[SevenNet-l3i5 (machine-learned potential)] monoclinic Pd4GeSi3 (Pm): min. optical phonon freq. at Γ (imag. as negative) = 60.02 cm^-1
[PBE] In2NP (P3m1), at 1.5 GPa: near-Fermi-level density of states (DOS, window half-width ≈ 0.4 eV) = 0.082 states/eV per atom
[PBEsol] orthorhombic CsGe (Cmcm): mean atomic volume = 38.1 Å3/atom; vs experimental value: CsGe (P-43n): volume 39.77 Å³/atom (296 K, diffraction)
[PBEsol] tetragonal KNaTa2Se6 (P4/mmm) (remark: doubtful): near-Fermi-level density of states (DOS, window half-width ≈ 0.2 eV) = 0.380 states/eV per atom
[PET-OMat-S (machine-learned potential)] rhombohedral TiBiCo2O6 (R3): stiffness matrix element C44 = 41.75 GPa, Poisson's ratio from the Hill-averaged bulk and shear moduli = 0.337, isotropic aggregate V_P = 5.466 km/s, transverse acoustic velocity v_T in polycrystalline form = 2.708 km/s, θ_D^el = 402.9 K
[PBEsol] ZrMnAu (C2/m): shortest center-to-vertex distance in the Au coordination polyhedron = 2.685 Å, largest Au–ligand distance in the first coordination shell = 3.115 Å
[rigid-ion Morse (force field)] tetragonal ZrGeO4 (I-4m2), at 8 GPa (remark: doubtful: it relaxed to a cell whose proportions differ from the given one's by over 8%): mean atomic volume = 11.9 Å3/atom; vs experimental value: ZrGeO4 (I41/a) at ambient pressure: volume 10.41 Å³/atom (diffraction)
[PET-MAD-S 1.6 (machine-learned potential)] rhombohedral WMo (R-3m): mean atomic volume = 16.3 Å3/atom
[PBE+D3(BJ)] rhombohedral RbNaO8Cl2 (R3m): mean atomic volume = 17.9 Å3/atom
[PBE] rhombohedral CdMgS2 (R3m), +1% biaxial strain in the (0001) plane: computed band gap = 1.82 eV
[SCAN] orthorhombic WMoIrPt (Pmm2), +2% uniaxial strain along [001] (remark: doubtful): strain energy per atom = 9.680 meV/atom
[PBEsol] hexagonal ReO3 (P6_322), +1.5% biaxial strain in the (0001) plane: mean atomic volume = 11.5 Å3/atom; vs experimental value: unstrained ReO3 (Pm-3m): volume 13.02 Å³/atom (diffraction)
[PBE] rhombohedral PbSi4C5 (R3m), -1.2% biaxial strain in the (0001) plane: directionally averaged hole effective mass (harmonic mean) = 0.599 m_e, strain energy per atom = 5.026 meV/atom, avg. in-plane stress (+ = tension) = -5.749 GPa
[revTPSS] hexagonal Re3V3Pt2 (P-6m2), on the lattice of Re3Mn3Pt2: near-Fermi-level density of states (DOS, window half-width ≈ 0.2 eV) = 1.082 states/eV per atom
[rSCAN] corundum-type In2O3 (R-3c) (remark: doubtful: it includes the strain energy of another functional's geometry): total energy with respect to the Pbcn structure = -18.06 meV/atom
[PBE+U] monoclinic CoRhF5 (C2/c): a-axis length = 8.450 Å, unit-cell parameter b = 6.432 Å, c-axis length = 7.455 Å, ∠(a, c) of the conventional cell = 114.2 degrees
[PBEsol] GaP, free-standing 2D crystal, on the lattice of InP: electronic DOS g(E_F) = 0.381 states/eV per atom
[PBEsol] orthorhombic CSe2 (Ima2): mean atomic volume = 23.6 Å3/atom
[SCAN] monoclinic VPtTe4 (P2/m), at 6 GPa: near-Fermi-level density of states (DOS, window half-width ≈ 0.2 eV) = 0.377 states/eV per atom, spin polarization around the Fermi energy = 18.19 %, max. atomic spin moment m_s = 1.887 μ_B
[rSCAN] orthorhombic TaCuBr2F (Pmmm) (remark: doubtful: a missing or small moment may come from starting with too little spin, or none): near-Fermi-level density of states (DOS, window half-width ≈ 0.2 eV) = 0.519 states/eV per atom
[SevenNet-0 (machine-learned potential)] trigonal Ga4Al2N5Sb (P3m1): incompressibility = 87 GPa
[PET-OMat-S (machine-learned potential)] monoclinic SnGe3Si2N8 (Pm), +0.5% biaxial strain in the (001) plane: mean atomic volume = 12.6 Å3/atom
[LDA] monoclinic TlInN2 (Cm), +1.5% shear strain between [001] and [010]: strain energy per atom = 0.508 meV/atom, shearing stress (τ) = 0.675 GPa
[HSE06@PBE] InTe (C2/m) (remark: doubtful: the step to a band edge, which was taken from another method's bands, may not hold here): computed E_g (direct) = 0.610 eV; vs experimental value: InTe (I4/mcm): band gap 0.22 eV (polycrystal, optical absorption)